First-principles data

We ran r²SCAN on MgCo2P2 (space group No. 139) and found that its heat of formation is -0.58 eV atom⁻¹.

In the lab, BN (P63/mmc) shows a Young's modulus of 33.8 GPa (hexagonal, ceramic, 298 K, hot-pressed, perpendicular to pressing direction). In the lab, BN (cubic (c-BN), F-43m) shows a shear modulus of 405 GPa. When BN (space group No. 194) is calculated with r²SCAN, the modulus of rigidity is 92 GPa and the E-modulus is 224 GPa.

When NaMn2Te3 (space group P63/mmc) is calculated with r²SCAN (remark: the magnetic order is undecided), the largest site-resolved magnetic moment is 4.34 μ_B, the saturation magnetization is 0.66 T, the abs((N_↑ − N_↓)/(N_↑ + N_↓)) at E_F is 100 % and the E(lowest non-FM order) − E(FM) is 3 meV per magnetic atom.

Measurements on CaSO4 (Cmcm) find a volume of 12.76 Å³/atom (diffraction). We ran r²SCAN on CaSO4 (space group No. 141) and found that its volume per atom is 12.4 Å3/atom.

We ran G0W0@r²SCAN, with spin-orbit coupling where it matters, averaged at 300 K, over all directions on CaPdO3 (space group No. 63) (start: r²SCAN, carriers: electrons) and found that its mean G₀W₀ electron effective mass is 1.65 mₑ.

When Ti4CN3 (space group R-3m) is calculated with r²SCAN, the theoretical E_gap is 0.00 eV.

When NbP2S8 (space group No. 118) is calculated with strained cells' levels (r²SCAN, without spin-orbit coupling), the hole deformation potential is 0.5 eV.

We ran AMSET without the carriers' screening of phonons (r²SCAN's bands fitted to HSE06's, with spin-orbit coupling) on TiAuIn (space group No. 216) (temperature: 300, bands: hse06, carriers: holes, doping: 19) and found that its inverse hole lifetime due to polar phonons in the impurity-free crystal at 300 K is 13.7 per ps, its Seebeck coefficient calculated with AMSET at 300 K and a hole concentration of 10¹⁹ cm⁻³ is 488 μV K⁻¹ and its thermoelectric power factor (PF) anisotropy ratio, best/worst axis, with hole doping optimized for the best axis (AMSET, T = 300 K) is 1.0.

We ran r²SCAN on MgAlF5 (space group No. 15) and found that its magnetization M is 0.00 Bohr magnetons per atom.

We ran r²SCAN with the coupling to phonons on HfZr5N6 (space group No. 12) and found that its Sommerfeld constant γ from r2SCAN is 16.34 mJ/(mol K²).

When K8LiTe (space group No. 156) is calculated with r²SCAN, the density ρ is 1.17 g/cm3, the energy relative to the most stable decomposition products is 32 meV atom⁻¹, the cohesive energy is 1.41 eV atom⁻¹ and the D(E_F) is 0.56 per eV per atom.

When BHS (space group No. 186) is calculated with HSE06+D3, the magnetization M is 0.00 Bohr magnetons per atom.

When a (031) slab of (ClF4)(BF4) (space group No. 38) is calculated with r²SCAN+rVV10 (remark: perhaps lowered by a distortion), the surface energy σ is 0.21 J/m2.

When InH3 (space group No. 167) is calculated with r²SCAN, the heat of formation is 0.28 eV atom⁻¹.

We ran Boltzmann equation in r²SCAN on Gd3GaO6 (space group No. 36) and found that its fractional contribution of intermode tunnelling to κ_ph at T = 300 K from the phonon Boltzmann equation in r2SCAN is 7.07 % and its mean relative phonon linewidth at 300 K (BTE, r2SCAN) is 2.02 %.

When Pb2S5 (space group No. 5) is calculated with optB86b-vdW, the heat of formation is -0.31 eV atom⁻¹.

We ran r²SCAN+rVV10 on KAcS2 (space group No. 166) and found that its indirect exciton binding energy including ionic screening is 0.1644 eV, its E_B of the lowest-lying exciton with ionic screening included is 0.1644 eV, its phonon-screened radius of the lowest exciton is 6.0 Å, its relative drop in exciton E_b due to ionic polarisation (lowest state, direct or indirect) is 46 % and its phonon energy at which the cumulative ionic screening reaches 90% of its total is 34 meV.

We ran r²SCAN on the (100) surface of Hf3CoRh2Bi3 (space group Imm2) (no spin) and found that its surface energy σ is 1.50 J/m2.

We ran r²SCAN on AgCd3Ga5AlN6 (space group P3m1) and found that its density ρ is 6.91 g/cm3, its cohesive energy is 3.81 eV atom⁻¹ and its D(E_F) is 0.086 per eV per atom.

When Pb4HfS6 (space group No. 167) is calculated with r²SCAN+rVV10, the volume per atom is 24.6 Å3/atom.

We ran r²SCANh on NdTiTaO6 (space group No. 33) (remark: 4f levels left out) and found that its theoretical E_gap is 4.47 eV.

When (OF2)(PF5) (space group No. 38) is calculated with HSE, the theoretical E_gap is 6.26 eV.

We ran r²SCAN on MoOs3B4 (space group P-6m2) and found that its reflectivity at 58.4 nm (TDDFT) is 43.6 %, its reflectivity at 30.4 nm (TDDFT) is 1.16 %, its TDDFT absorption depth at 58.4 nm is 4.6 nm and its TDDFT absorption depth at 30.4 nm is 18.4 nm.

We ran r²SCAN on HfBeSi (space group No. 47) and found that its resistivity scaling figure of merit ρ_0 × λ is 39.9 10⁻¹⁶ Ω m², its best-axis ρλ product is 35.4 10⁻¹⁶ Ω m², its resistivity scaling figure of merit ρ_0 × λ (worst axis) is 45.9 10⁻¹⁶ Ω m² and its current spin polarization P (majority minus minority) is 0.00 %.

We ran r²SCAN+rVV10 on a (112) slab of PbYBiZrO6 (space group No. 100) (remark: may be polar) and found that its surface energy σ is 0.91 J/m2.

When Mg8Se2S13 (space group No. 146) is calculated with HSE, the theoretical E_gap is 3.12 eV.

We ran r²SCAN+D4 on a (01-15) slab of Sb8Se3 (space group No. 166) and found that its electron work function is 4.33 eV.

We ran strained cells' levels (r²SCAN, without spin-orbit coupling) on ordered BeSn0.5Ge0.5P2 (space group No. 82) and found that its deformation potential Ξ of the conduction band is 1.6 eV.

We ran r²SCAN+U+rVV10, without spin-orbit coupling, over all directions on NiO2 (space group Pnma) and found that its CBM effective mass is 1.02 mₑ.

When a (100) slab of La12Ni5Bi (space group No. 71) (NSP calculation) is calculated with r²SCAN, the electron work function is 2.76 eV.

Experiment gives CaZn2As2 (P-3m1) a volume of 21.03 Å³/atom (diffraction). We ran r²SCAN on CaZn2As2 (space group No. 164) and found that its volume per atom is 20.8 Å3/atom.

When InGaAl2Bi3As (space group No. 8) is calculated with a learned potential, harmonic, on a structure that the potential relaxed and DFT didn't, the lowest zone-center optical phonon frequency (MLIP, imaginary shown as negative) is 30 cm^-1, the ω_max(Γ) (MLIP, no LO-TO splitting) is 316 cm^-1, the lowest vibrational wavenumber among modes that double the unit cell (machine-learned force field, negative when imaginary) is 28 cm^-1, the wavenumber of the largest imaginary mode from a machine-learned force field (written as negative, 0 if absent) is 0 cm^-1, the highest phonon wavenumber calculated with a machine-learning force field is 322 cm^-1 and the average phonon frequency from a machine-learning interatomic potential is 152 cm^-1.